Computed values

At the PBE level, GeSe2 [I-42d, No. 122] shows a cell parameter a of 6.056 Å and a lattice parameter c of 9.639 Å. As measured, GeSe2 (I-42d) has a = 5.731, c = 9.691 Å (powder X-ray diffraction). At the PBEsol level, Si-site As (As(Si)) (site 2 of 3) in ordered Ge0.7Si0.3 [Cm, No. 8] (1 in 9) shows a cell parameter a of 6.922 Å, a length of lattice vector b of 3.989 Å, a lattice parameter c of 16.27 Å, a ⟨d⟩ from the doped site to its 4 NNs of 2.511 Å and a relative change in mean atomic volume of 1.014 %. According to rev-vdW-DF2, W3MoSe7Te [P3m1, No. 156] has a cell parameter a of 3.331 Å and a lattice parameter c of 26.41 Å. According to r²SCAN, In substituting for Sn in SnSiO4 [P-421m] (1 in 4) has a cell parameter a of 4.474 Å, a lattice parameter c of 5.967 Å, a ⟨d⟩ from the doped site to its 6 NNs of 2.107 Å and a relative change in mean atomic volume of 1.082 %. At the r²SCAN level, Sb-site Se (Se(Sb)) (site 2 of 6) in Ga7AsSb6 [R3m, No. 160] (16.7% Se) shows a cell parameter a of 4.316 Å, a lattice parameter c of 72.02 Å, a ⟨d⟩ from the doped site to its 4 NNs of 2.562 Å and a relative change in mean atomic volume of -1.111 %. At the rev-vdW-DF2 level, Se-site Bi (Bi(Se)) (next to 3 Mo) in TaMoSe4 [P-6m2, No. 187] (1 in 16) shows a cell parameter a of 3.387 Å, a lattice parameter c of 13.01 Å, a ⟨d⟩ from the doped site to its 3 NNs of 2.890 Å and a relative change in mean atomic volume of 1.175 %. At the r²SCAN level, MgZn2O3 [Pmm2, No. 25] shows a cell parameter a of 3.232 Å, a length of lattice vector b of 9.681 Å and a lattice parameter c of 4.526 Å. According to PBEsol, LiNbF6 [R-3] (under -2% of biaxial strain in the (0001) plane ({111} on the underlying cubic axes)) has a cell parameter a of 5.425 Å and a lattice parameter c of 13.59 Å. As measured, unstrained LiNbF6 (R-3) has a = 5.318, c = 13.586 Å (299 K, synchrotron powder XRD). According to PBE, ordered CdS0.2Te0.8 [Cm, No. 8] has a cell parameter a of 7.936 Å, a length of lattice vector b of 4.591 Å, a lattice parameter c of 18.90 Å, a crystallographic density D_x of 5.380 g/cm^3, a mean nearest-neighbour (NN) spacing of 2.772 Å and an average bond length from S to its 4 closest atoms of 2.684 Å. At the PBEsol level, S-site Te (Te(S)) in chalcopyrite CuInS2 [I-42d, No. 122] (1 in 16) shows a cell parameter a of 5.530 Å, a lattice parameter c of 11.11 Å, a ⟨d⟩ from the doped site to its 4 NNs of 2.639 Å and a relative change in mean atomic volume of 2.228 %. At the r²SCAN level, Zn-site Li (Li(Zn)) in beta-brass (CuZn) [Pm-3m, No. 221] (25% Li) shows a cell parameter a of 2.913 Å, a ⟨d⟩ from the doped site to its 8 NNs of 2.523 Å and a relative change in mean atomic volume of -1.045 %. According to PBEsol, Mg7Ge7CN13 [R3] has a cell parameter a of 7.903 Å and a lattice parameter c of 14.88 Å.